DFT results

At the HSE06 level, FeAs2 (space group Pnnm, No. 58) shows a theoretical smallest direct gap of 1.588 eV.

At the PBE level, Hf2ZrTiS8 (space group P2/m) (-2% biaxial strain in the (001) plane) (remark: doubtful: the gap is so narrow that the bands may be inverted) shows a hole mass (harmonic mean over directions) of 0.342 m_e.

According to Stillinger-Weber (force field), a sheet of MoSSe (remark: without LO-TO splitting) has a top optical phonon of 480 cm⁻¹.

According to PBEsol, VSi5C6 (space group P-4m2, No. 115) (at 2.5 GPa) has a density of states within about 0.4 eV of the Fermi level of 0.193 states/eV per atom.

According to r2SCAN, IrPdGeSi (space group Pm, No. 6) (+2.4% biaxial strain in the (100) plane) has a density of states within about 0.2 eV of the Fermi level of 0.149 states/eV per atom.

When unstrained Mo4GaSe8 (F-43m) is measured, the volume is 20.17 Å³/atom (diffraction). According to PBEsol, cubic Mo4GaSe8 (+0.5% biaxial strain in the (111) plane) (remark: doubtful: the cells may differ in a second way, such as a distortion that only some of them made, so their differences needn't come from the stated change) has a volume of 19.9 Å³ per atom.

According to PBEsol+D3(BJ), cristobalite-type BPO4 (space group I-4, No. 82) has a mean electron mass of 0.57 electron masses.

According to rVV10, LuPbAsI2 (space group P-6m2, No. 187) has a hole mass (harmonic mean over directions) of 0.786 m_e.

At the HSE06@PBE level, Cd2SeSO8 (space group Amm2) shows a theoretical smallest direct gap of 4.114 eV.

According to rev-vdW-DF2, NbVN2 (space group Imm2, No. 44) (remark: doubtful: it includes the strain energy of another functional's geometry) has an energy relative to the Pmm2 order of -18.62 meV/atom.

At the PBE level, In2AlAs3 (space group P-3m1, No. 164) (remark: doubtful: it includes the strain energy of another functional's geometry) shows an energy of formation of -0.08 eV per atom.

At the PBE+D3(BJ) level, MgZn2SeTe2 (space group Imm2) shows a theoretical band gap of 1.48 eV.